DFT results

Ag2ZnI4 (silver zinc iodide) [Pmn2_1] / r2SCAN with spin–orbit coupling / r2SCAN gap with the coupling 2.35 eV
Pd-Cu-Au compound PdCu4Au5 [P4/mmm] / r²SCAN / permittivity at 633 nm (ε1) -11 / permittivity at 633 nm (ε2) 9.9
Li2CoF4 (lithium cobalt fluoride) [C2/m] / r2SCAN+U / electron density of states mass 27 m_e / effective density of conduction states at 300 K 3.6e+21 per cm³ / distance to the next conduction band of its spin 0.00 eV / hole mass 13 m_e / hole density of states mass 18 m_e / effective density of valence states at 300 K 1.9e+21 per cm³
Sr2Zn2Ge (strontium zinc germanide) [C2/m] / r²SCAN / interband ε2 (3 eV) 9.2 / interband ε2 (5 eV) 4.3
K3TlU2Se6 (potassium thallium uranium selenide) [C2/m] / r2SCAN+rVV10 / sizes of spin moments (with spin-orbit coupling, U) 1.82 μB / net spin moment (with spin-orbit coupling) 3.76 μB per formula unit
RhAsSe [P2_13] / r²SCAN / field gradient Vzz (Se) 13.8 ×10²¹ V/m² / field gradient's asymmetry (Se) 0.00
Sc-Ni-Zn compound ScNi2Zn [I4/mmm] / r²SCAN / electrons per atom (filled shells, Sc 3d) 2.1 / band centre from the Fermi level (filled shells, Sc 3d) -2.45 eV / electrons per atom (filled shells, Ni 3d) 8.9 / band centre from the Fermi level (filled shells, Ni 3d) -1.94 eV / electrons per atom (filled shells, Zn 3d) 9.9 / band centre from the Fermi level (filled shells, Zn 3d) -7.17 eV
Cu2HfTe3 (copper hafnium telluride) [C2/m] / r²SCAN / elastic constant (C46) 1.1 GPa
BaB2S3O13 [Pnma] / HSE06 / calculated band gap 8.5 eV
Ni12In3Sb [P4/mmm] / r²SCAN / electrons per atom (filled shells, Ni 3d) 8.9 / band centre from the Fermi level (filled shells, Ni 3d) -1.78 eV / electrons per atom (filled shells, In 5s) 1.3 / band centre from the Fermi level (filled shells, In 5s) -6.64 eV / electrons per atom (filled shells, In 5p) 2.5 / band centre from the Fermi level (filled shells, In 5p) -4.05 eV
CsFeI4 (cesium iron iodide) [P2_1/c] / r2SCAN+U+rVV10 / volume 43 Å³ per atom; vs measured: volume = 43.56 Å³/atom (diffraction)
PbLaO2Cl [P2_1/m] / HSE06 / calculated least direct gap 4.38 eV / calculated band gap with spin-orbit coupling 4.06 eV / calculated least direct gap with spin-orbit coupling 4.24 eV
C5H3CdN5O2 [P2_1/c] / r2SCAN+rVV10 / field gradient Vzz (Cd) 6.03 ×10²¹ V/m² / field gradient's asymmetry (Cd) 0.51
NaCu(IO3)3 [P-1] / r²SCAN / bulk modulus 30 GPa
Sm-Zn-Ga compound SmZnGa [P6_3/mmc] / r²SCAN / interband ε2 (0.5 eV) 113 / interband ε2 (0.75 eV) 30 / interband ε2 (1 eV) 19 / interband ε2 (1.25 eV) 25 / interband ε2 (1.5 eV) 22 / interband ε2 (2 eV) 12
Na8P8O24·6H2O [P-1] / r²SCAN / formation energy -2.0 eV per atom
Ag-Au-Al compound Ag5Au2Al [Pbam] / r²SCAN / interband ε2 (3 eV) 2.9 / interband ε2 (5 eV) 4.2
Sr2PdGa4Ge3 (strontium palladium gallium germanide) [P-4m2] / r²SCAN / field gradient Vzz (Sr) -2.13 ×10²¹ V/m² / field gradient's asymmetry (Sr) 0.86 / quadrupole coupling size (Sr) 15.7 MHz / highest NQR line (Sr) 2.45 MHz / field gradient Vzz (Pd) -5.18 ×10²¹ V/m² / field gradient's asymmetry (Pd) 0.00
Y3Ni13B2 (yttrium nickel boride) [P6/mmm] / r²SCAN / bulk modulus 170 GPa
Mo2TeSe3 [Pm] / r2SCAN+rVV10 / electrons per atom (filled shells, Se 4p) 4.2 / band centre from the Fermi level (filled shells, Se 4p) -3.48 eV
Ti-Ta-Sn compound TiTa2Sn [P4/mmm] / r²SCAN / reflectance (450 nm) 53 % / reflectance (550 nm) 53 % / reflectance (633 nm) 59 % / reflectance (650 nm) 58 %
jeppeite (K2Ti6O13) / r²SCAN / mean Bader charge (K) 0.87 e / mean Bader charge (Ti) 2.33 e / mean Bader charge (O) -1.21 e
Ba3In2Sb4 (barium indium antimonide) [C2/m] / r2SCAN+rVV10 / colour CIELAB (L*) 73 / colour CIELAB (a*) 0.00 / colour CIELAB (b*) 1 / colour CIELAB (C*) 1
ordered ZrGe0.25Si0.75 [Pm] / r²SCAN / elastic constant (C44) 141 GPa / elastic constant (C55) 94.6 GPa / elastic constant (C66) 75.2 GPa / elastic constant (C15) -0.4 GPa / elastic constant (C25) 1.6 GPa / elastic constant (C35) 2.3 GPa